Simulation summary

According to rMS-RPBEl, the (001) surface of WP4 [C2/c, monoclinic] (slab thickness = 5.4 Å) has a density of states within about 0.2 eV of the Fermi level of 0.550 states/eV per atom.
According to r²SCAN+rVV10, a neutral S vacancy (next to 3 Mo) in Mo3VS4Te4 [Imm2] (24-atom cell) has a density of states within about 0.4 eV of the Fermi level of 0.475 states/eV per atom.
According to DFT (PBEsol), Tl2CdGeS4 [I-42m, tetragonal] has a mean electron effective mass of 0.43 m_e.
At the DFT (PBEsol) level, a neutral native La interstitial (La_i) in La6IrTe2 [P31m, trigonal] (supercell of 27 atoms) shows a density of states within about 0.4 eV of the Fermi level of 0.994 states/eV per atom.
At the DFT (r2SCAN) level, La2Al2PbGe3 [P3m1, trigonal] shows a volume of 25.1 Å³/atom.
According to DFT (PBEsol), the (110) surface of ordered MoGe0.5Si1.5 [P4mm, tetragonal] (slab thickness = 9.1 Å) has a density of states within about 0.2 eV of the Fermi level of 0.473 states/eV per atom.
According to DD-RSH-CAM, a neutral Zn-on-Cd antisite defect (Zn_Cd) in MgCdZnO3 [C2/m, monoclinic] (supercell of 36 atoms) has a calculated widest gap near the Fermi level of 3.504 eV and a calculated gap between filled and empty levels of 3.504 eV.
At the PBEsol+D3 level, the (110) surface of disodium peroxide [Cmce, orthorhombic] (slab thickness = 10.7 Å) shows an ionization energy of 2.83 eV.
According to DFT (PBEsol), the (001) surface of V11Ir [Immm, orthorhombic] (slab thickness = 18.7 Å) has a work function of 4.84 eV.
According to DFT (r2SCAN), the (110) surface of GeSiC [I41md] (5.9 Å film) has a density of states within about 0.4 eV of the Fermi level of 0.324 states/eV per atom.
According to hybrid DFT (HSE06), a neutral F interstitial in Mg5VO6 [C2/m] (36-atom cell) has a calculated gap between filled and empty levels of 0.444 eV, a net spin moment of the cell of 8 μB and a largest spin moment on one atom of 2.381 μB.
At the MS-PBEl level, Se substituting for Te in Hf5Te4 [I4/m] (1 in 12) shows a density of states within about 0.4 eV of the Fermi level of 0.560 states/eV per atom.
According to GAM, Cs2NbSeCl5 [I4mm, tetragonal] has a bulk modulus of 12 GPa.
According to DFT (PBEsol), La4AlGa3O12 [P-1, triclinic] has a formation energy of -2.93 eV/atom.
According to DFT (r2SCAN), Ga replacing Zn (Ga_Zn) in BeZnS2 [I-42d, tetragonal] (1 out of 8) has a lattice constant a of 5.187 Å, a lattice constant c of 10.13 Å, a mean distance from the doped site to its 4 nearest neighbours of 2.448 Å and a change in volume per atom of 1.237 %.
At the optB88-vdW level, a neutral Y-on-Ga antisite in Y2Ir3Ga [R-3m] (48-atom cell) shows a density of states within about 0.4 eV of the Fermi level of 0.596 states/eV per atom.
According to HISS, P substituting for Si (site 5 of 5) in Sn5Ge2Si5 [P3m1] (1 in 15) has a density of states within about 0.4 eV of the Fermi level of 0.088 states/eV per atom.
According to r²SCAN+D3(BJ)-ATM, YZr4N4 [I4/m, tetragonal] has a density of states within about 0.2 eV of the Fermi level of 0.327 states/eV per atom.
According to WC, a neutral Nb vacancy defect (Vac_Nb) in Nb2BGe [P6_3/mmc, hexagonal] (32-atom supercell, elemental reference states) (remark: doubtful: it includes the strain energy of another functional's geometry) has a formation energy of 4.87 eV.
According to DFT (r2SCAN), ZnHfO3 [R-3] has a formation energy of -2.82 eV/atom.
At the DFT (r2SCAN) level, Ca2GeS4 [Fddd, orthorhombic] shows a volume of 25.0 Å³/atom.
At the PET-MAD-S 1.6+D3(BJ) (machine-learned potential) level, Cu2CdSnTe4 [Fmm2] shows a volume of 29.7 Å³/atom.
According to OFR2, Fe replacing Mn (Fe_Mn) in MnIr3 [I4/mmm, tetragonal] (1 out of 8) (remark: doubtful: it includes the strain energy of another functional's geometry) has a substitution energy of 0.55 eV.
As measured, CuAlTe2 (I-42d) has a band gap of 2.06 eV. At the evGW@r²SCAN level, CuAlTe2 [I-42d] shows a calculated widest gap near the Fermi level of 1.950 eV and a calculated gap between filled and empty levels of 1.950 eV.
According to hybrid DFT (HSE06), a neutral S vacancy defect (Vac_S) (site 2 of 6) in NaYP2S6 [P-1, triclinic] (supercell of 40 atoms) has a calculated widest gap near the Fermi level of 3.390 eV and a calculated gap between filled and empty levels of 3.390 eV.
At the DFT (PBEsol) level, VCrRuGa [F-43m, cubic] (remark: doubtful) shows a lowest optical phonon at the zone centre (negative if imaginary) of 201.9 cm⁻¹.
According to r²SCAN+rVV10, Si replacing As (Si_As) in K2CaMgAs2 [P-4m2, tetragonal] (1 out of 8) has a substitution energy of 2.83 eV.
According to hybrid DFT (HSE06), a neutral native Mg interstitial (Mg_i) in Sr2MgIr4Sb3 [P-4m2, tetragonal] (30-atom supercell, elemental reference states) (remark: doubtful: it includes the strain energy of another functional's geometry) has a formation energy of 2.23 eV.
At the HISS level, the (010) surface of HgZn4S3Te2 [Cm] (8.1 Å film) (remark: doubtful: it includes the strain energy of another functional's geometry) shows a surface energy of 0.29 J/m2.
According to PET-OMAD-S+D3(BJ) (machine-learned potential), CdSn2I6 [C2/m, monoclinic] (remark: without LO-TO splitting) has a highest zone-center phonon frequency of 145 cm-1.
At the DFT (PBEsol) level, Hf4Zr2VSb2 [Amm2, orthorhombic] shows a longitudinal speed of sound in a polycrystal of 4.138 km/s, a transverse speed of sound in a polycrystal of 2.102 km/s and an elastic Debye temperature of 255.4 K.
According to DFT (PBEsol), the (100) surface of strontium trisulfide [Aea2, orthorhombic] (slab thickness = 6.7 Å) has an electron affinity of 3.68 eV.